Cd2BiBr (I-42d) (no spin) was studied in r2SCAN+rVV10, where its volume equals 35.6 Å³/atom.
Within hybrid DFT (HSE06), monoclinic BeInAl₂SiN₅ (P2₁, No. 4) is found to have a calculated least direct gap of 4.46 eV, a density of 4.43 g/cm³ and an energy above competing phases of 83 meV/atom.
hexagonal NiCu₄P₂ (P6₃cm, No. 185) was studied in r2SCAN+rVV10, where its formation energy equals -0.10 eV/atom.
As measured, As2Te3 (C2/m) has a formation enthalpy of -9 kcal/mol (298 K). monoclinic arsenic telluride was studied in rev-vdW-DF2, where its formation energy equals -0.01 eV/atom.
Within HSE06 fit to orders, Monte Carlo, trigonal AlMo₅O₉ (P3̄, No. 147) (transition: Néel) is found to have a Néel temperature by the fit to orders in HSE06 of 1363 K.
Within r2SCAN+U, rhombohedral nickel carbonate (R3̄c, No. 167) is found to have a magnetic moment of 0.00 μB/atom.
Within r2SCAN+U, tetragonal LaMoO₄ (P4/nmm, No. 129) is found to have a volume of 14.7 Å³/atom.
Ba2CrNb4O9 (Pmmm) was studied in DFT (r2SCAN), where its density equals 6.75 g/cm³, its energy above competing phases equals 23 meV/atom, its cohesive energy equals 6.44 eV/atom and its states at Fermi level equals 0.17 per eV per atom.
Within DFT (PBEsol), tetragonal MoFe₃Al₆Si₂ (110) (P4/nmm, No. 129) is found to have a surface energy of 1.90 J/m2.
trigonal Mn₃RuGaSb₅ (P3m1, No. 156) was studied in r2SCAN+rVV10, where its density equals 7.10 g/cm³ and its energy above competing phases equals 55 meV/atom.
Within DFT (r2SCAN), hexagonal Hf₅MnSb₃ (101̄0) (P6₃/mcm, No. 193) is found to have a work function of 4.30 eV.
Within derived from r2SCAN and from the RPA on formation and cohesion (on r2SCAN's orbitals), NbO-type rhenium mononitride is found to have a disagreement between the RPA's formation energy and the functional's of 0.14 eV per atom.
Experiment gives DyVO4 (I41/amd) a band gap of 3.72 eV (powder, diffuse reflectance). Within hybrid DFT (HSE06), scheelite-type dysprosium vanadate (remark: 4f levels left out) is found to have a calculated band gap of 4.36 eV.
Within r2SCAN+rVV10, orthorhombic Mn₅CP₂ (Pbam, No. 55) is found to have a density of 6.47 g/cm³, an energy above competing phases of 75 meV/atom, a cohesive energy of 4.40 eV/atom and a states at Fermi level of 0.45 per eV per atom.
Within r2SCAN+U, orthorhombic MnFeF₅ (100) (Pnma, No. 62) is found to have a surface energy of 0.44 J/m2.
As measured, HfO2 (phase not stated) has a formation enthalpy of -1094 kJ/mol. monoclinic hafnium oxide (P2₁/m, No. 11) was studied in r2SCAN+rVV10, where its formation energy equals -3.83 eV/atom.
TaGaC (Cmce) was studied in DFT (r2SCAN), where its formation energy equals -0.41 eV/atom.
Within hybrid DFT (HSE06), rhombohedral Mg₅VO₆ (R3̄m, No. 166) is found to have a calculated least direct gap of 3.50 eV.
trigonal BaCu₃ (P3̄, No. 147) (nonmagnetic calculation) was studied in DFT (r2SCAN), where its density equals 5.77 g/cm³, its cohesive energy equals 3.38 eV/atom and its states at Fermi level equals 0.584 per eV per atom.
Within DFT (r2SCAN), monoclinic Ca₂AlOsO₆ (P2₁/c, No. 14) is found to have a formation energy of -2.63 eV/atom.
Within DFT (r2SCAN), triclinic MnGeSi₂N₅ (P1̄, No. 2) is found to have a largest atomic moment of 3.16 μB, a magnetisation of 0.00 T and a lead of parallel spins over the best other order of -123 meV per magnetic atom.
rhombohedral Ni₂HfO₅ (R32, No. 155) was studied in r2SCAN+U, where its density equals 5.37 g/cm³ and its energy above competing phases equals 449 meV/atom.
Within r2SCAN+rVV10, GeSbAsSe5 (C2) is found to have a density of 5.02 g/cm³, an energy above competing phases of 22 meV/atom and a cohesive energy of 3.15 eV/atom.
Within r2SCAN+rVV10, trigonal CuCoIn₂Se₅ (P3̄, No. 147) is found to have a formation energy of -0.40 eV/atom.